DFT results

At the r2SCAN+SOC level, RhSrSi6 (No. 123) (in the unit cell of SrRhAl6) shows a theoretical band gap of 0.00 eV. According to MS2, AgLaO2 (No. 194) has a theoretical band gap of 3.01 eV. According to LMBJ, Ag2NaTlSe2 (No. 164) has a theoretical band gap of 0.83 eV. At the hybrid DFT (HSE06) level, Sc2GaN3 (P3m1) (on the lattice of In2GaN3) shows a theoretical band gap of 3.17 eV. At the r2SCAN0 level, MgGa2SiN4 (I-42m) (+3% biaxial strain in the (001) plane, other dimensions held) shows a theoretical band gap of 4.65 eV. At the HSE12 level, CdGaSbS (R3m) shows a theoretical band gap of 1.19 eV. According to DFT (PBEsol), ordered Mg0.4Cd0.6Te (No. 160) (-1% isotropic strain within the (10-10) plane) has a theoretical band gap of 1.10 eV. When Mg0.4Cd0.6Te (alloy, F-43m) is measured, the band gap is 2.35 eV (film, 5 K). At the hybrid DFT (HSE06) level, Cu3InO2 (No. 166) shows a theoretical band gap of 0.00 eV. According to DD-RSH-CAM, Mg8Te7O (No. 156) has a theoretical band gap of 1.80 eV. According to hybrid DFT (HSE06), Ni2PtPdGeSi (No. 99) (-0.8% strain applied along the [110] axis) has a theoretical band gap of 0.00 eV. At the DFT-LDA level, Al2Ga2InN5 (No. 44) shows a theoretical band gap of 1.86 eV. At the rev-vdW-DF2 level, MoPt2Au2 (P-3m1) shows a theoretical band gap of 0.00 eV. At the hybrid DFT (HSE06) level, Ni6SiAs (No. 123) (in the unit cell of Ni6SiSb) shows a theoretical band gap of 0.00 eV. According to GAM, CsNaIn2Si2 (P4mm) has a theoretical band gap of 0.00 eV. At the hybrid DFT (HSE06) level, Zr3Al (No. 187) shows a theoretical band gap of 0.00 eV. In experiments on Zr3Al (Pm-3m), the band gap is 0 eV (a metal, no gap). At the DFT (PBEsol) level, InZnAgCu (No. 216) shows a theoretical band gap of 0.00 eV. According to HSE12, V2NiTe4 (No. 12) has a theoretical band gap of 0.00 eV. At the PBE0-1/3 level, TlCu3O2 (P-3m1) shows a theoretical band gap of 2.57 eV. According to hybrid DFT (HSE06), GeTl2Se2O8 (No. 166) has a theoretical band gap of 4.38 eV. According to vdW-DF-C09, RuWO4 (I41md) (remark: doubtful: the gap is so narrow that the bands may be crossed or inverted) has a theoretical band gap of 0.07 eV. According to DD-RSH-CAM, ZrSr6O8 (No. 225) (under 6 GPa pressure) has a theoretical band gap of 7.01 eV. According to TPSS, ordered AlAs0.25Sb0.75 (No. 115) (+1% strain applied along the [100] axis) has a theoretical band gap of 0.97 eV. At the HISS level, Ga2In3Sc3N8 (No. 10) shows a theoretical band gap of 3.09 eV. According to DD-r2SCANH+SOC, Be3HgSe4 (No. 215) has a theoretical band gap of 2.81 eV.